Simulation summary

With r²SCAN, we obtain for tetragonal MoOsK2O6 [P4/mmm] a volume of 11.9 Å³/atom. As measured, Tl3AsS3 (R3m) has a volume of 26.41 Å³/atom (diffraction). With PET-OMat-S (machine-learned potential), we obtain for ellisite (Tl3AsS3) [R3m] a volume of 29.3 Å³/atom. In the lab, In2O3 (Ia-3) shows a volume of 12.94 Å³/atom (diffraction). With SevenNet-0 (machine-learned potential), we obtain for bixbyite In2O3 [Ia-3] a volume of 13.7 Å³/atom. Calculations on tetragonal SnInAg6 [P4/mmm] with PBE yield a volume of 19.2 Å³/atom.